DFT results

- NiMn₂Cr (P4/mmm, No. 123), under uniaxial strain of +0.75% in the [100] direction: GGA-PBEsol (remark: doubtful; without LO-TO splitting) highest-frequency Γ mode without LO–TO splitting 293 cm⁻¹
- CoMn₂Ge (F-43m, No. 216), under uniaxial strain of +1.5% in the [001] direction: HSE (remark: without LO-TO splitting) highest-frequency Γ mode without LO–TO splitting 270 cm⁻¹
- ordered AgI₀.₇₅Br₀.₂₅ (I-42m, No. 121): r2SCAN+D3(BJ) (remark: without LO-TO splitting) highest-frequency Γ mode without LO–TO splitting 132 cm⁻¹
- ZnNi₂V (P4/mmm, No. 123): HSE (remark: without LO-TO splitting) highest-frequency Γ mode without LO–TO splitting 305 cm⁻¹
- Cs3Bi3Te2SSe3 (Cm): GGA-PBEsol (remark: without LO-TO splitting) highest-frequency Γ mode without LO–TO splitting 191 cm⁻¹
- PbTi₂ (P6₃/mmc, No. 194): LDA (remark: without LO-TO splitting) highest-frequency Γ mode without LO–TO splitting 277 cm⁻¹
- ZnCu₂Au (P4/mmm, No. 123): PET-OMAD-S (machine-learned potential) (remark: without LO-TO splitting) highest-frequency Γ mode without LO–TO splitting 205 cm⁻¹
- BiTeF (P6₃mc, No. 186), ε_biax = +2% in the (0001) plane: r²SCAN (remark: without LO-TO splitting) highest-frequency Γ mode without LO–TO splitting 205 cm⁻¹
- Mg₂Pd₄YCa (P-6m2, No. 187): MACE-MPA-0 (machine-learned potential) (remark: without LO-TO splitting) highest-frequency Γ mode without LO–TO splitting 245 cm⁻¹
- Al₂NiZn₃La₂ (P3m1, No. 156): PET-OMat-S (machine-learned potential) (remark: without LO-TO splitting) highest-frequency Γ mode without LO–TO splitting 278 cm⁻¹
- AlTa₃C₂ MAX phase: PET-OMAD-S (machine-learned potential) (remark: without LO-TO splitting) highest-frequency Γ mode without LO–TO splitting 653 cm⁻¹
- LiRbTeO₄ (I-4, No. 82): GGA-PBEsol (remark: without LO-TO splitting) highest-frequency Γ mode without LO–TO splitting 775 cm⁻¹
- rhombohedral As, under uniaxial strain of -3% in the [11-20] direction: rVV10 (remark: without LO-TO splitting) highest-frequency Γ mode without LO–TO splitting 256 cm⁻¹; vs experiment: unstrained As (R-3m): highest zone-centre phonon 257 cm⁻¹ (A1g mode, crystalline arsenic, Raman)
- AgFr₂AsCl₆ (Fm-3m, No. 225), (001) biaxial strain, ε∥ = +2.4%, ε⊥ = 0: GGA-PBEsol (remark: without LO-TO splitting) highest-frequency Γ mode without LO–TO splitting 243 cm⁻¹
- PtSn₂S₄Se₂ (P3m1, No. 156): HSE06+D3(BJ) (remark: without LO-TO splitting) highest-frequency Γ mode without LO–TO splitting 365 cm⁻¹
- Al₃Ru₄W (I4/mmm, No. 139), ε = -2.25% along [100], all other strain components zero: HSE (remark: without LO-TO splitting) highest-frequency Γ mode without LO–TO splitting 392 cm⁻¹
- CoTi₃ (Immm, No. 71), shear strain of +4.5% between the [100] and [001] directions: GGA-PBEsol (remark: without LO-TO splitting) highest-frequency Γ mode without LO–TO splitting 313 cm⁻¹
- ScNbO4 (Cmc21), +2.4% biaxial strain in the (001) plane: r²SCAN (remark: without LO-TO splitting) highest-frequency Γ mode without LO–TO splitting 942 cm⁻¹
- CdSnSe₂ (P6₃mc, No. 186), same cell size and shape as SnZnSe₂: r2SCAN+rVV10 (remark: without LO-TO splitting) highest-frequency Γ mode without LO–TO splitting 250 cm⁻¹
- CsNaPH (P3m1): r²SCAN (remark: without LO-TO splitting) highest-frequency Γ mode without LO–TO splitting 2241 cm⁻¹
- Al₅C₃N (P6₃mc, No. 186), ε_biax = +1.5% in the (10-10) plane: r²SCAN (remark: without LO-TO splitting) highest-frequency Γ mode without LO–TO splitting 859 cm⁻¹; vs experiment: unstrained Al5C3N (P63mc): highest zone-centre phonon 855 cm⁻¹ (powder, Raman backscattering)
- Sn₂AgMgSr (I-4m2, No. 119): r²SCAN (remark: without LO-TO splitting) highest-frequency Γ mode without LO–TO splitting 237 cm⁻¹
- ordered Ta₀.₂₅Nb₀.₇₅C (Pm-3m, No. 221): HSE (remark: without LO-TO splitting) highest-frequency Γ mode without LO–TO splitting 601 cm⁻¹
- BaSrNF (R3m): GGA-PBEsol (remark: without LO-TO splitting) highest-frequency Γ mode without LO–TO splitting 436 cm⁻¹
- B11 AgTi (P4/nmm, No. 129), under uniaxial strain of +2.4% in the [110] direction: r²SCAN (remark: without LO-TO splitting) highest-frequency Γ mode without LO–TO splitting 301 cm⁻¹
- Ta₂AlLaO₈ (Imm2, No. 44): HSE (remark: without LO-TO splitting) highest-frequency Γ mode without LO–TO splitting 870 cm⁻¹
- AlSbO4 (P2/c), on the lattice of AlVO4: GGA-PBEsol (remark: without LO-TO splitting) highest-frequency Γ mode without LO–TO splitting 901 cm⁻¹
- ordered Mo₀.₇₅W₀.₂₅O₃ (P1, No. 1): r²SCAN (remark: without LO-TO splitting) highest-frequency Γ mode without LO–TO splitting 1038 cm⁻¹
- Ti2Co (I4/mcm), on the lattice of Zr2Co: GGA-PBEsol (remark: without LO-TO splitting) highest-frequency Γ mode without LO–TO splitting 216 cm⁻¹
- MnCu₂SiS₃Te (Cm, No. 8): PET-OMat-S (machine-learned potential) (remark: not the ground state; without LO-TO splitting) highest-frequency Γ mode without LO–TO splitting 456 cm⁻¹
- LuNbAl4 (F-43m): PBEsol+U (remark: without LO-TO splitting) highest-frequency Γ mode without LO–TO splitting 500 cm⁻¹
- Ba₄P₂O (Cmce, No. 64), ε_biax = +0.5% in the (001) plane: GGA-PBEsol (remark: without LO-TO splitting) highest-frequency Γ mode without LO–TO splitting 385 cm⁻¹